| crystal | symmetry | case | observed | method | remark | result |
|---|---|---|---|---|---|---|
| ordered PdGe₀.₂₅Si₀.₇₅ | No. 6 | - | - | r2SCAN+rVV10 | - | electronic density of states near the Fermi level (within about 0.2 eV) 0.230 states/eV per atom |
| ordered Hf₀.₅Zr₀.₅N | No. 123 | under uniaxial strain of +1% in the [100] direction | - | SevenNet-0 (machine-learned potential) | - | ΔE vs. the undeformed cell 0.841 meV/atom; uniaxial stress (+ tensile, − compressive) 2.269 GPa |
| ordered Mg₀.₅Zn₀.₅O | No. 123 | under uniaxial strain of -1.5% in the [100] direction | Mg0.5Zn0.5O (alloy, P63mc): band gap 4.5 eV (film) | HSE06@PBE | - | theoretical min. direct gap 4.572 eV |
| CuO (copper monoxide) | No. 216 | - | - | WC | - | electronic density of states near the Fermi level (within about 0.2 eV) 1.147 states/eV per atom; average Fermi velocity 2.827 10⁵ m/s |
| Zn₂PbGeO₆ | No. 146 | - | - | DFT (PBE) | - | formation energy from the elements -1.26 eV/atom |
| Ga₃Se₂S | No. 8 | - | - | PBEsol+D3(BJ) | - | electron effective mass m* 0.13 m_e |
| SnBeSe2 | R-3m | - | - | DFT (PBE) | doubtful | lowest zone-center optical phonon frequency (negative if imaginary) 65.49 cm^-1 |
| ordered ZnSe₀.₇₅Te₀.₂₅ | No. 8 | - | - | PET-OMAD-S (machine-learned potential) | without LO-TO splitting | highest-frequency Γ mode without LO–TO splitting 221 cm^-1 |
| Mg4Zn3O7 | Cm | - | - | SevenNet-l3i5 (machine-learned potential) | - | formation energy from the elements -2.11 eV/atom |
| Co₂AlCu | No. 187 | lattice parameters set to Co₂NiCu values | - | DFT (PBE) | - | net magnetic moment μ 0.58 μB per atom |
| ordered HgTe₀.₅S₀.₅ | No. 166 | lattice parameters set to Pb₂TeS values | - | revPBE | doubtful | average Fermi velocity 5.057 10⁵ m/s |
| CuGaSSe | No. 9 | biaxial ε∥ = +1.5%, (001) plane | unstrained CuGaSSe (I-42d): band gap 2.08 eV (experimental value quoted from Samanta) | r2SCAN+rVV10 | - | theoretical electronic band gap 0.61 eV |